Calculations on Rh5Co (P-3m1) with DFT (PBEsol) yield a Poisson's ratio (Hill average) of 0.256, a longitudinal speed of sound in a polycrystal of 6.406 km/s, a transverse speed of sound in a polycrystal of 3.668 km/s and an elastic Debye temperature of 514.9 K.
Calculations on Nb<sub>4</sub>MoSi<sub>3</sub>C<sub>8</sub> (P3m1, No. 156) ((0001) plane strained biaxially by +1.6%) with DFT (PBEsol) yield an energy relative to the unstrained cell of 6.624 meV/atom and a mean in-plane stress, positive in tension of 5.471 GPa.
Calculations on Pd<sub>2</sub>AuIn (P4/mmm, No. 123) with DFT (PBEsol) yield a density of states within about 0.2 eV of the Fermi level of 0.176 states/eV per atom, a mean Fermi velocity of 6.343 10⁵ m/s, a shear modulus (Hill average) of 62.40 GPa, a Young's modulus (Hill average) of 166.5 GPa, an elastic constant C11 of 229.6 GPa and an elastic constant C12 of 127.0 GPa.
With r2SCAN meta-GGA, we obtain for HfAu5Zn4 (P4/mmm) (+2% biaxial strain in the (001) plane) a strain normal to the (001) plane of -3.006 %.
With HSE06 hybrid DFT, we obtain for MnZnS<sub>2</sub> (P3m1, No. 156) ((10-10)-layered antiferromagnetic order) a largest spin moment on one atom of 4.418 μB.
With r2SCAN meta-GGA, we obtain for BaMgIn<sub>3</sub> (I-4m2, No. 119) (pressurized to 1 GPa) a volume of 28.8 Å³ per atom.
With r2SCAN meta-GGA, we obtain for Ti<sub>4</sub>Mn<sub>3</sub>Fe (I4/mmm, No. 139) (ordered, space group I4/mmm, 42% unlike pairs) a density of states within about 0.4 eV of the Fermi level of 1.076 states/eV per atom and an energy relative to the P4/mmm order of -0.925 meV/atom.
With DFT (PBEsol), we obtain for CdPbHg<sub>4</sub>Se<sub>2</sub>Te<sub>4</sub> (C2, No. 5) a formation energy of -0.18 eV per atom.
With M06-2X, we obtain for wadsleyite (Mg<sub>2</sub>SiO<sub>4</sub>) (Imma, No. 74) a theoretical smallest direct gap of 9.940 eV. Experimentally, Mg2SiO4 (forsterite, Pnma) has a band gap of 8.7 eV (300 K, normal-incidence specular reflectance).
With DFT (PBEsol), we obtain for Zr<sub>3</sub>InN (Pm-3m, No. 221) (-2% axial strain in the [001] direction) a volume of 17.7 Å³ per atom.
With r2SCAN+rVV10, we obtain for SnS (P2<sub>1</sub>/m, No. 11) ((001) plane strained biaxially by -1%) a volume of 23.9 Å³ per atom. Experiment gives unstrained SnS (Pnma) a volume of 24.19 Å³/atom (diffraction).
Calculations on Ga<sub>5</sub>Al<sub>2</sub>As<sub>3</sub>Sb<sub>4</sub> (R3m, No. 160) with vdW-DF-cx (remark: doubtful: it includes the strain energy of another functional's geometry) yield a formation energy of -0.19 eV per atom.
Calculations on La<sub>2</sub>Ni<sub>4</sub>ZnAl<sub>3</sub> (P-4m2, No. 115) with r2SCAN meta-GGA yield a volume of 17.5 Å³ per atom.
With DFT (PBEsol), we obtain for In<sub>2</sub>Ga<sub>3</sub>Al<sub>2</sub>P<sub>7</sub> (R3m, No. 160) (-0.75% axial strain in the [1-100] direction) a volume of 21.6 Å³ per atom.
Calculations on CsGeSbI<sub>6</sub> (P-31c, No. 163) with DFT (PBEsol) yield a volume of 48.4 Å³ per atom.
Calculations on LuZn<sub>2</sub>SbO<sub>6</sub> (R3, No. 146) with DFT (PBEsol) yield a volume of 11.7 Å³ per atom.